First-principles data

MnRuCo2Ge2 in P-3m1 by PET-OMat-S (machine-learned potential) -> formation energy -0.22 eV per atom
HfZr4S10 in R-3m by r2SCAN meta-GGA -> mass density 4.877 g/cm^3, mean nearest-neighbour (NN) spacing 2.562 Å, cell length a 4.706 Å, unit cell dimension c 46.02 Å, ⟨d⟩ from the S site to its 4 NNs 2.713 Å
SrSnF4 in R-3m by SevenNet-l3i5 (machine-learned potential) (remark: without LO-TO splitting) -> highest Γ-point phonon frequency 281 cm-1
TiTa2Nb2N5 in C2/m, (010) biaxial strain, ε = +3% by DFT (PBEsol) -> cell length a 10.06 Å, lattice parameter b 4.263 Å, unit cell dimension c 7.080 Å, mass density 10.24 g/cm^3, mean nearest-neighbour (NN) spacing 2.141 Å, minimum first-shell distance around Ti 2.132 Å
tetragonal BaNi2As2 in I4/mmm by DFT (PBE) -> V/N 20.5 Å3/atom
Co3Ni5B4 in Amm2, at a pressure of 8 GPa by DFT (PBE) -> net magnetization 0.13 μB per atom
MgHg4Se2Te3 in I-4m2 by RPBE -> formation energy -0.48 eV per atom
GeSiC2 in P-6m2 by r2SCAN meta-GGA (remark: doubtful: it includes the strain energy of another functional's geometry) -> formation energy 0.53 eV per atom
Zn4GeSiO8 in P3m1 by SevenNet-l3i5 (machine-learned potential) -> V/N 11.4 Å3/atom
TaMoSe2Te2 in P3m1 by PBE+D3(BJ) -> V/N 22.8 Å3/atom
Nb6Fe7 mu phase, (0001) biaxial strain, ε = +1% by DFT (PBE) -> cell length a 4.916 Å, unit cell dimension c 26.42 Å, mass density 8.546 g/cm^3, mean nearest-neighbour (NN) spacing 2.559 Å, minimum first-shell distance around Fe 2.431 Å, distance from iron to the furthest atom in its first coordination sphere 2.926 Å
SnZnO2 in P4mm, at 2 GPa by PBE+D3(BJ) -> V/N 15.0 Å3/atom
Cd6SSe2Te3 in P3m1 by Stillinger-Weber (force field) -> K0 48 GPa
8H-silicon carbide in P63mc, relaxed from P63mc polymorph 1 by DFT (PBEsol) -> cell length a 3.085 Å, unit cell dimension c 20.17 Å, mass density 3.204 g/cm^3, mean nearest-neighbour (NN) spacing 1.889 Å, min. NN distance for Si 1.888 Å [experimental value: a = 3.079, c = 20.147 Å (8H1 (ccch stacking)); SiC (phase not stated): density = 3.17 g/cm³ (293 K)]
LaLuO3 (lanthanum lutetium oxide) in P3m1, (0001) biaxial strain, ε = +1.2% by HSE06@PBE -> calculated band gap Eg 5.99 eV [experimental value: LaLuO3 (Pnma): optical gap = 5.6 eV (at an unstated temperature, on a single crystal)]
MgCd2Zn5S8 in P3m1 by DFT (PBE) -> V/N 21.9 Å3/atom
Sn2GeSi in Pmm2 by PET-OMat-S (machine-learned potential) -> V/N 28.8 Å3/atom
WMo3O12 in Pm, -1.2% biaxial strain in the (001) plane by B3LYP -> calculated band gap Eg 2.75 eV
Fe7Co5Ni2 in P2/m by WC -> net magnetization 2.05 μB per atom
1T-tin disulfide, (0001)-plane biaxial strain: +3%, cell clamped out of plane by PET-OMAD-S+D3(BJ) (machine-learned potential) -> lowest q = 0 optical phonon frequency ν_opt (minus sign if imaginary) 197.1 cm-1
NiB in P63/mmc, +1% biaxial strain in the (0001) plane by DFT (PBEsol) -> V/N 8.4 Å3/atom [experimental value: unstrained NiB (Cmcm): volume = 8.02 Å³/atom (diffraction)]
TaNbAsP in Imm2, +1% biaxial strain in the (001) plane by DFT (PBE) -> V/N 17.0 Å3/atom
β-H2NiO2 by rVV10 -> polycrystalline shear modulus in the Voigt-Reuss-Hill approximation 40.31 GPa, VRH Young's modulus 100.8 GPa, elastic stiffness c11 170.0 GPa, elastic stiffness c12 69.85 GPa, elastic stiffness c13 30.60 GPa, elastic stiffness c33 73.10 GPa
K4CdP2 in R-3m, under uniaxial strain of +1.6% in the [11-20] direction by r2SCAN meta-GGA (remark: doubtful) -> mean clamped-ion dielectric constant 4.461, n∞ (orientational average) 2.112